Calculated properties

Compound	Space group	Case	Theory	Remark	Highest optical phonon frequency at Γ [1/cm]	experimental value
AgTi<sub>2</sub>	I4/mmm	-	DFT-r2SCAN	without LO-TO splitting	295	-
HgNa<sub>4</sub>As<sub>2</sub>	R-3m	-	WC	without LO-TO splitting	248	-
MnYS<sub>3</sub>	Pm-3m	-	PET-OMat-S (machine-learned potential)	without LO-TO splitting	388	-
Ti<sub>3</sub>HfO<sub>8</sub>	P-4m2	lattice fixed to that of HfZr<sub>3</sub>O<sub>8</sub>	DFT-PBEsol	without LO-TO splitting	633	-
As<sub>3</sub>SbSeTe<sub>5</sub>	Cm	-	PET-OMat-S (machine-learned potential)	without LO-TO splitting	208	-
TaLi<sub>2</sub>SbO<sub>6</sub>	R3	-	DFT-PBEsol	without LO-TO splitting	824	-
YIn2AlN4	I4/mmm	-	DFT-PBE	without LO-TO splitting	578	-
TaNbMoP3	Amm2	-	PET-OMat-S (machine-learned potential)	without LO-TO splitting	399	-
Al<sub>2</sub>MgSiO<sub>6</sub>	P-6m2	-	DFT-PBE	without LO-TO splitting	942	-
TiSiO<sub>4</sub> (titanium orthosilicate)	P-42<sub>1</sub>m	-	MACE-MPA-0 (machine-learned potential)	without LO-TO splitting	861	-
Sn<sub>3</sub>CuIn<sub>2</sub>	P6<sub>3</sub>/mmc	-	MACE-MPA-0 (machine-learned potential)	without LO-TO splitting	138	-
NbP (niobium monophosphide)	I4<sub>1</sub>md	(110) plane strained biaxially by -1.5%	SevenNet-0 (machine-learned potential)	without LO-TO splitting	324	unstrained NbP (I41md): highest zone-centre phonon = 391 cm⁻¹ (single crystal, Raman at room temperature)
rutile tin(IV) oxide	P4<sub>2</sub>/mnm	-	SevenNet-0 (machine-learned potential)	without LO-TO splitting	699	highest zone-centre phonon = 779.5 cm⁻¹ (rutile, powder, 80 K, Raman spectroscopy)
InSb (indium monoantimonide)	P4/mmm	-	DFT-PBEsol	without LO-TO splitting	144	InSb (zinc blende, F-43m): highest zone-centre phonon = 180 cm⁻¹ (Raman spectroscopy)
AlYN<sub>2</sub>	P-4m2	-	MACE-MPA-0+D3(BJ) (machine-learned potential)	without LO-TO splitting	585	-
GaInAs<sub>2</sub>	P3m1	-	DFT-PBE	without LO-TO splitting	233	-
hexagonal titanium diboride	-	under +3.38% shear between [0001] and [1-100]	DFT-r2SCAN	without LO-TO splitting	895	-
CdNi<sub>4</sub>Ce	F-43m	-	PET-OMat-S (machine-learned potential)	without LO-TO splitting	287	-
SnGe	F-43m	+3% biaxial strain in (001), no Poisson relaxation	RPBE	without LO-TO splitting	196	-
MgBaAsCl	P4/nmm	-	MACE-MPA-0 (machine-learned potential)	without LO-TO splitting	303	-
ZnCdSSe	P3m1	(0001) plane strained biaxially by +1%	DFT-PBE	without LO-TO splitting	262	-
tetragonal perovskite barium metatitanate	-	uniaxially strained by +2% along [100]	rigid-ion Morse (force field)	doubtful; without LO-TO splitting	644	unstrained BaTiO3 (P4mm): highest zone-centre phonon = 515 cm⁻¹ (single crystal, Raman)
MoSe<sub>2</sub> (molybdenum(IV) selenide)	-	two-dimensional crystal	DFT-PBE	without LO-TO splitting	335	-
Cs<sub>2</sub>LiLaBr<sub>6</sub> (cesium lanthanum lithium bromide)	Fm-3m	lattice fixed to that of Cs<sub>2</sub>LiLaCl<sub>6</sub>	DFT-r2SCAN	without LO-TO splitting	321	-